| crystal | symmetry | theory | result | expt. |
|---|---|---|---|---|
| RbNa2BS3 | Pmmn | HSE06 | theoretical smallest direct band-gap energy E_g,dir 3.63 eV; theoretical E_g^SOC 3.51 eV | - |
| tetragonal Na2UCl6 | P4_2/mnm | HSE06 | theoretical smallest direct band-gap energy E_g,dir 3.20 eV | - |
| Sr2LaMn3O9 | C2/c | HSE06 | theoretical smallest direct band-gap energy E_g,dir 0.96 eV | - |
| monoclinic CaCrO(PO4) | C2/c | HSE06 | theoretical smallest direct band-gap energy E_g,dir 3.88 eV | - |
| tetragonal Ag2MgSnSe4 | I-42m | HSE06 | theoretical smallest direct band-gap energy E_g,dir 1.02 eV; theoretical E_g^SOC 0.94 eV; theoretical SOC-corrected minimum direct gap 0.94 eV | - |
| beta-potassium tetrahydroborate | - | HSE06 | theoretical smallest direct band-gap energy E_g,dir 7.41 eV; theoretical E_g^SOC 7.40 eV | - |
| monoclinic CeIrH4 | C2/c | HSE06 | theoretical smallest direct band-gap energy E_g,dir 2.23 eV | - |
| orthorhombic boron (B) | Pnnm | GW (G₀W₀@r2SCAN) | theoretical smallest direct band-gap energy E_g,dir 2.37 eV; quasiparticle weight at the valence band maximum 0.79; Z factor at the conduction band edge 0.80 | band gap 2.1 eV (near-infrared and optical absorption edge) |